Computed values

Within HSE, SnMgTe2 (#187) (at 2 GPa) (remark: doubtful: the step to a band edge, which was taken from another method's bands, may not hold here) is found to have a computed energy gap of 0.00 eV.
Cd3HgS4 (P3m1) was studied in r²SCAN (remark: without LO-TO splitting), where its maximum zone-center phonon frequency (no LO-TO splitting) equals 294 cm-1.
Within PBE+U, KNiAlF6 (#74) is found to have a volume of 14.1 Å^3/atom.
In the lab, MgO (Fm-3m) shows a volume of 9.33 Å³/atom (diffraction). h-MgO was studied in rSCAN, where its volume equals 10.9 Å^3/atom.
Within PET-OMAD-S+D3(BJ) (machine-learned potential), Sn3TiS4Se4 (#164) (remark: without LO-TO splitting) is found to have a maximum zone-center phonon frequency (no LO-TO splitting) of 334 cm-1.
Within rev-vdW-DF2, WCrS2Se2 (#156) (+2.25% shear strain between [11-20] and [0001]) is found to have an energy relative to the unstrained structure of 0.479 meV per atom and a shear stress of 0.352 GPa.
Within HSE06@PBE, SbAlN2 (#8) is found to have a computed energy gap of 1.91 eV.
CdZn2S2Se (#156) (+2.4% biaxial strain in the (0001) plane) was studied in GGA-PBEsol, where its reciprocal of the direction-averaged inverse hole effective mass equals 0.290 m_0, its energy relative to the unstrained structure equals 8.290 meV per atom and its ⟨σ∥⟩ (tension positive) equals 2.604 GPa.
Experiment gives unstrained C (P63/mmc) a volume of 8.82 Å³/atom (diffraction). graphite (C) (#194) (+1% biaxial strain in the (0001) plane) was studied in GFN1-xTB (tight binding), where its volume equals 8.7 Å^3/atom.
ordered Ba0.5Sr0.5TiO3 (#107) (+1% biaxial strain in the (100) plane) was studied in PET-OMat-S (machine-learned potential), where its energy relative to the unstrained structure equals 1.812 meV per atom and its ⟨σ∥⟩ (tension positive) equals 2.211 GPa.
As measured, unstrained PbS (Fm-3m) has a volume of 26.15 Å³/atom (diffraction). Within PET-MAD-S 1.6 (machine-learned potential), galena (PbS) (+1.6% uniaxial strain along [001]) is found to have a volume of 27.1 Å^3/atom.
Zn2SbAsO7 (C2/m) was studied in GGA-PBEsol, where its ⟨dNN⟩ (Sb site, 4-fold coordination) equals 1.923 Å.
In2CoNiBi2 (#160) (+0.75% uniaxial strain along [0001]) was studied in GGA-PBEsol, where its strain averaged over the two transverse directions equals -0.288 %.
Within MACE-MPA-0 (machine-learned potential), Y2ScInN4 (R3m) is found to have a volume of 13.5 Å^3/atom.
ordered In0.25Ga0.75Se (#156) was studied in PBE+rVV10L, where its formation energy per atom equals -0.53 eV/atom.
Within GGA-PBE, Y3GaO6 (#146) is found to have a theoretical density of 5.346 g/cm3, a mean nearest-neighbour distance of 2.116 Å, a unit-cell edge length a of 5.627 Å, a c of 14.70 Å and a ⟨dNN⟩ (Y site, 6-fold coordination) of 2.296 Å.